Computed values

ZB indium phosphide, (001)-plane biaxial strain: -1.2% by PBEsol => D_calc 4.821 g/cc, mean nearest-neighbour (NN) spacing 2.536 Å, d_min(P–first shell) 2.536 Å, longest P–neighbour distance in the first coordination sphere 2.536 Å, (001) out-of-plane strain 1.324 %; vs experiment: unstrained InP (cubic -43m, F-43m): density = 4787 kg/m³
LiCu₂ [#191] by PBEsol (remark: without LO-TO splitting) => highest phonon wavenumber at q = 0 (without LO–TO splitting) 361 cm^-1
LuZn₃PAs₂ [#187], uniaxial [0001] strain of -0.5% by LDA => average electron effective mass 0.10 m_e
Cd5HgSe5Te [P3m1] by PET-OMat-S (machine-learned potential) => frequency of the lowest Γ-point optical mode (negative values denote imaginary frequencies) 18.48 cm^-1
B3As2Sb [P3m1], -1.6% uniaxial strain along [0001] by MACE-MPA-0 (machine-learned potential) => V/N 15.3 Å³/atom
Sc₃GaO₆ [#155], R32-ordered, unlike-pair fraction 38% by LDA => total energy with respect to the R3-ordered phase 0.571 meV/atom
Ti3V2CN4 [R-3m] by PBEsol (remark: doubtful: it includes the strain energy of another functional's geometry) => E_form -1.55 eV atom⁻¹
ReSSe [P-3m1], +3% biaxial strain in the (0001) plane, other dimensions held by PBE+D3(BJ) => density of states N(E) averaged over approximately EF ± 0.2 eV 0.739 states/eV per atom, elastic strain energy 11.54 meV/atom, mean in-plane normal stress in the tension-positive convention 3.460 GPa
WNb [#221], at p = 16 GPa by LDA => V/N 15.2 Å³/atom
SnGeBi₄Te₈, free-standing 2D crystal, +3% in-plane uniaxial strain perpendicular to the shortest lattice vector by PBE => hole effective mass mh* harmonically averaged over directions 0.358 m_e, elastic strain energy 4.544 meV/atom, uniaxial stress (tension positive) 2.075 N/m
HfZr₄N₅ [#71] by PBE => E_form -1.95 eV atom⁻¹
CaAgGaSb₂ [#156], (0001)-plane biaxial strain: +1% by LDA => density of states N(E) averaged over approximately EF ± 0.2 eV 0.297 states/eV per atom
ZnSc2Se2Te2 [C2] by SevenNet-l3i5 (machine-learned potential) => Hill shear modulus 9.91 GPa, Young's modulus (Voigt–Reuss–Hill average) 26.09 GPa, isotropic Poisson ratio (VRH) 0.317, aggregate compressional wave velocity VP 2.984 km/s, vt (polycrystal) 1.546 km/s, θD from elastic constants 161.4 K
GaAlP₂ [#115], (001)-plane biaxial strain: +0.5% by PBE => V/N 21.0 Å³/atom
ZrSi₂O₆ [#21] by PBE => V/N 17.4 Å³/atom
Nd₂NiO₄ [#139], (110)-plane biaxial strain: +1% by PBEsol => net magnetic moment μ 0.80 μ_B/atom
Al3P2As [P3m1] by GW (G₀W₀@LDA) => theoretical lowest direct bandgap 2.993 eV
CrAlB₃ [#8] by PBEsol => lattice parameter along the a axis 7.312 Å, lattice parameter b 2.940 Å, c-axis lattice parameter 4.747 Å, D_calc 4.136 g/cc, mean nearest-neighbour (NN) spacing 1.942 Å, cell angle beta (conventional cell) 118.7 °
Mg3ZnO4 [P3m1] by LDA => εs 6.4
cubic perovskite barium ruthenate, uniaxial [111] strain of +1% by revPBE (remark: doubtful) => density of states N(E) averaged over approximately EF ± 0.2 eV 0.517 states/eV per atom, max. atomic spin moment ms 1.117 μ_B
Ag3AuCu2Sn2 [Amm2], -2.25% biaxial strain in the (001) plane, other dimensions held by PBEsol => mean nearest-neighbour (NN) spacing 2.748 Å, d_min(Cu–first shell) 2.674 Å, longest Cu–neighbour distance in the first coordination sphere 3.112 Å
CaHfCo₅Ni₅ [#35], uniaxial [010] strain of -3.6% by LDA => longest Hf–neighbour distance in the first coordination sphere 3.031 Å, mean strain normal to the load axis 1.205 %
iron (Fe) [#229], initial structure: Fmmm by LDA => D_calc 8.889 g/cc, mean nearest-neighbour (NN) spacing 2.384 Å, lattice parameter along the a axis 2.753 Å, closest interatomic contact involving iron 2.384 Å; vs experiment: density = 7.86 g/cm³ (pure), a = 2.866 Å (bcc, powder XRD)
molybdenum sulfide selenide (MoSeS) [#164], uniaxial [112̄0] strain of -1% by rev-vdW-DF2 => V/N 19.0 Å³/atom